## RbK3Au2P2 (Pm), Rb(Au)⁰ center, cell size N_atoms = 32
HSE06 hybrid DFT results
calculated widest gap near the Fermi level: 1.252 eV
calculated gap between filled and empty levels: 1.252 eV

## CsScHgF$_6$ (P312, No. 149)
GW (G0W0@r²SCAN) results
calculated widest gap near the Fermi level: 6.976 eV
calculated gap between filled and empty levels: 6.976 eV

## HfSn$_2$SiO$_8$ (I-4m2, No. 119), aluminum atom occupying a silicon lattice site, substitution level 1/4
DFT (PBEsol) results
calculated widest gap near the Fermi level: 2.373 eV
calculated gap between filled and empty levels: 0.000 eV

## ordered Ga$_{0.25}$Al$_{0.75}$N (P2$_1$, No. 4), zinc atom occupying an aluminum lattice site (site 2 of 3), substitution level 1/12
HSE06 hybrid DFT results
remark: doubtful: a missing or small moment may come from starting with too little spin, or none
calculated widest gap near the Fermi level: 4.561 eV
calculated gap between filled and empty levels: 0.000 eV
expt.: Ga0.25Al0.75N (alloy, P63mc): band gap = 5.2 eV (film, doped, 295 K, photoluminescence)